rVV10 gives an isolated sheet of TiReS3Se a theoretical band gap of 0.00 eV.

PET-MAD-S 1.6 (machine-learned potential) gives ditantalum pentoxide (Ta2O5) in Cmmm (+2.25% (001) biaxial strain) a volume of 14.4 Å³ per atom. In experiments on unstrained Ta2O5 (Pmmm), the volume is 12.73 Å³/atom (diffraction).

PET-MAD-S 1.6 (machine-learned potential) predicts that tetragonal lead(II) titanate in P4mm (+1.6% (001) biaxial strain) has an energy relative to the unstrained cell of 2.984 meV/atom and a mean in-plane stress, positive in tension of 2.220 GPa.

HSE06@PBE gives GeSi2N4 in R3m (at p = 16 GPa) a theoretical smallest direct gap of 4.235 eV.